How well do first-principles methods describe TaS2 (P63/mmc)?

### Volume
| source | value | notes |
|---|---|---|
| PBE | 22.57 Å³/atom | calculated |
| r2SCAN | 20.51 Å³/atom | calculated |
| r²SCAN+rVV10 | 21.32 Å³/atom | calculated |
| LDA | 17.83 Å³/atom | calculated |
| experiment | 19.18 Å³/atom | diffraction |